When UPb (space group No. 221) is calculated with DFT-PBEsol, the volume per atom is 26 Å^3/atom. In the lab, UPb (I41/amd) shows a volume of 27.57 Å³/atom (diffraction).